Simulation summary

crystal; space group; functional; volume [A^3/atom]; observed
Sc2H2O; P-3m1; DFT-r2SCAN; 9.6; -
UOF4; I4/m; r2SCAN+D4; 15.1; UOF4 (R3m): volume = 15.56 Å³/atom (diffraction)
Rb₄AgPbBi₂; Pma2; r2SCAN+rVV10; 40.9; -
Rb₁₄S; R3̄; DFT-r2SCAN; 86.8; -
cubic barium chloride; Fm3̄m; DFT-PBEsol; 31.4; volume = 32.95 Å³/atom (diffraction)
copper monotelluride; F4̄3m; r2SCAN+rVV10; 24.5; CuTe (Pmmn): volume = 22.45 Å³/atom (diffraction)
RbIO4; I41/a; DFT-r2SCAN; 19.1; volume = 19.04 Å³/atom (diffraction)
κ-aluminum oxide; -; DFT-r2SCAN; 9.0; volume = 9.03 Å³/atom (diffraction)
CuIn₂Te₃Br; P1; r2SCAN+rVV10; 32.9; -
NaSbTe₂; R3̄m; r2SCAN+rVV10; 31.0; -
Hf₃Mo₂ReGe₃; Amm2; DFT-PBEsol; 16.5; -
Li₆SrCa₂O₆; R3̄; DFT-r2SCAN; 10.9; -